crystal  symmetry  system  functional  remark  result  measured
AgInO(AsO4)  P-1  -  HSE06+D3  -  maximum local magnetic moment 0.47 μ_B; spontaneous magnetization 0.00 T; energy change from FM to the most stable non-FM ordering -6 meV per magnetic atom  -
ScCoNi3As4  P3m1  -  r2SCAN+rVV10  the magnetic order is undecided  total magnetic moment per atom 0.00 μ_B/atom  -
Y3NiO6  Pnnm  -  r2SCAN+U  -  enthalpy of formation -2.96 eV/atom  -
sodium zinc antimonide  P4/nmm  -  r2SCAN+rVV10  -  enthalpy of formation -0.39 eV/atom  -
HgCd2  I4/mmm  -  the RPA on formation and cohesion (on r2SCAN's orbitals)  -  RPA atomization energy per atom 0.82 eV/atom; ACFDT-RPA formation energy -0.01 eV/atom  -
BaFeRuGe2  I-4m2  double counting: fixed, bands: r2scan, kelvin: 600  r2SCAN+DMFT at 600 K with a fixed double counting, paramagnetic  -  gap in the paramagnetic DMFT spectral function 0.0 eV; largest dynamically screened local magnetic moment along a single axis in the paramagnetic phase (DMFT) 1.80 μ_B  -
manganese(III) oxide  C2/c  -  r2SCAN+U  -  maximum local magnetic moment 3.29 μ_B; spontaneous magnetization 0.00 T; energy change from FM to the most stable non-FM ordering -15 meV per magnetic atom  Mn2O3 (Pbca): ordered moment 4.2 μB (for Mn, 2 K, neutron powder diffraction)
RbLi(NO3)2  R-3  (10-14) surface  r²SCAN  -  ionization energy 6.43 eV  -